Computed values

With MACE-MPA-0 (machine-learned potential), we obtain for IrRuO₄ (space group P4̄2₁m, tetragonal) (ε_biax = -1.5% in the (110) plane) a cell volume per atom of 10.8 Å3/atom.
Calculations on HfSi₅N₈ (space group I4̄, tetragonal) with GGA-PBE yield a cell volume per atom of 10.7 Å3/atom.
Calculations on ordered Mg₀.₅Zn₀.₅Sc₂O₄ (space group F4̄3m, cubic) with SevenNet-0+D3(BJ) (machine-learned potential) yield a cell volume per atom of 12.0 Å3/atom.
With GGA-PBE, we obtain for Ru3CoSi6 (space group P-4c2) a cell volume per atom of 13.6 Å3/atom.
Calculations on RhSb₃ (space group Im3̄, cubic) (ε_biax = +2.4% in the (001) plane) with LDA yield a cell volume per atom of 25.2 Å3/atom. As measured, unstrained RhSb3 (Im-3) has a volume of 24.59 Å³/atom (diffraction).
With PET-OMAD-S (machine-learned potential), we obtain for Pb6PAs3 (space group R-3m) (+1.5% biaxial strain in the (0001) plane) a cell volume per atom of 32.7 Å3/atom.
Calculations on CoMnSe (space group F4̄3m, cubic) with GGA-PBE yield a cell volume per atom of 14.9 Å3/atom.
With rev-vdW-DF2, we obtain for ordered Sn₀.₅Si₁.₅GeC (space group P3m1, trigonal) a cell volume per atom of 16.4 Å3/atom.
Calculations on h-BN (ε_biax = -0.5% in the (0001) plane) with LDA yield a cell volume per atom of 8.6 Å3/atom. As measured, unstrained BN (P63/mmc) has a volume of 9.04 Å³/atom (diffraction).
Calculations on clinopyroxene MgGeO3 (space group C2/c) (+1.2% uniaxial strain along [001]) with PET-MAD-S 1.6 (machine-learned potential) yield a cell volume per atom of 10.9 Å3/atom. When unstrained MgGeO3 (C2/c) is measured, the volume is 10.88 Å³/atom (293 K, diffraction).
Calculations on NiFe₂ (space group Cmme, orthorhombic) with r²SCAN yield a cell volume per atom of 11.3 Å3/atom.
Calculations on CaSrHfTiO6 (space group F-43m) with GGA-PBE yield a cell volume per atom of 13.0 Å3/atom.
With PBE+D3(BJ), we obtain for BiSb₃Se₄Te₂ (space group Pm, monoclinic) (ε_biax = +1.5% in the (001) plane) a cell volume per atom of 28.7 Å3/atom.
Calculations on β-Zr₂N₂S with PET-MAD-S 1.6 (machine-learned potential) yield a cell volume per atom of 14.6 Å3/atom. Experimentally, it has a volume of 14.47 Å³/atom (diffraction).
Calculations on L11 CoPt (space group R-3m) (spins ferromagnetic) with GGA-PBEsol yield a cell volume per atom of 13.0 Å3/atom. When CoPt (P4/mmm) is measured, the volume is 13.34 Å³/atom (diffraction).
With rev-vdW-DF2, we obtain for VTaO₅ (space group I4mm, tetragonal) a cell volume per atom of 17.0 Å3/atom. In experiments on VTaO5 (Pnma), the volume is 16.19 Å³/atom (diffraction).
Calculations on calcite-type ScBO₃ (ε_biax = +3.6% in the (0001) plane) with MACE-MPA-0 (machine-learned potential) yield a cell volume per atom of 10.7 Å3/atom. Measurements on unstrained ScBO3 (R-3c) find a volume of 9.93 Å³/atom (diffraction).
Calculations on Hf₃Si₃N₈ (space group R3, rhombohedral) with PET-OMAD-S (machine-learned potential) yield a cell volume per atom of 11.6 Å3/atom.
Calculations on SrAl2ZrO6 (space group I-42m) with MACE-MPA-0+D3(BJ) (machine-learned potential) yield a cell volume per atom of 10.2 Å3/atom.
With GGA-PBEsol, we obtain for ordered Ta₀.₅Nb₀.₅C (space group C2/m, monoclinic) (chemically ordered, C2/m) a cell volume per atom of 11.0 Å3/atom.
With PET-MAD-S 1.6 (machine-learned potential), we obtain for Ru₅Ta₃B₂ (space group P4/mbm, tetragonal) a cell volume per atom of 13.2 Å3/atom.
Calculations on InGa3Al2Sb6 (space group Cm) (-2.4% uniaxial strain along [010]) with PET-MAD-S 1.6 (machine-learned potential) yield a cell volume per atom of 29.7 Å3/atom.
Calculations on IrLaRbO₄ (space group I4mm, tetragonal) with SevenNet-l3i5 (machine-learned potential) yield a cell volume per atom of 14.7 Å3/atom.
Calculations on PtRu2 (space group I4/mmm) with GGA-PBE yield a cell volume per atom of 14.4 Å3/atom.